| Formula | Space group | System | measured | Theory | Result |
|---|---|---|---|---|---|
| Ba4Zn3Fe2Si3O16 | No. 1 | - | - | r²SCAN | cell volume per atom 14.8 Å^3/atom |
| SrMo2O7 | No. 14 | - | - | r²SCAN | calculated smallest valence-to-conduction band separation at the same k-point 3.93 eV |
| Hf2PNS | No. 164 | - | - | r²SCAN+rVV10 | cell volume per atom 17.6 Å^3/atom |
| TeO2 | I-42d | - | TeO2 (P41212): volume = 14.70 Å³/atom (diffraction) | r²SCAN+D4 | cell volume per atom 14.4 Å^3/atom |
| Ti3Cr3GaGe2 | No. 174 | - | - | PBEsol+DMFT at 600 K with a fixed double counting, paramagnetic | DMFT gap in the paramagnetic phase 0.0 eV; DMFT mass renormalization 2.64; Sommerfeld parameter γ per f.u. in dynamical mean-field theory (DMFT) 114.2 mJ/(mol K²); DMFT local moment μ_loc (instantaneous) 2.59 Bohr magnetons; long-lived local magnetic moment (DMFT) 1.62 Bohr magnetons |
| FeRh2Al3 | No. 123 | - | - | r²SCAN | shear elastic modulus 101 GPa; Young's modulus E 251 GPa |
| MnFe2CoPt4 | No. 123 | - | - | r²SCAN with spin-orbit coupling in second variation | orbital moment m_L of the most magnetic atom calculated with r²SCAN 0.026 Bohr magnetons |
| CoBe2Si | No. 225 | - | - | r²SCAN | ΔH_f 0.01 eV per atom |
| Sb2Te2S | No. 166 | - | - | vdW-DF3-opt2 | ΔH_f -0.19 eV per atom |
| NaTiHg | No. 129 | - | - | r²SCAN | ΔH_f -0.08 eV per atom |
| A15 Nb3Al | Pm-3n | (221) surface | - | GGA-PBEsol | work function φ 3.96 eV |
| PtSn3O5 | No. 15 | - | - | r²SCAN+rVV10 | cell volume per atom 13.1 Å^3/atom |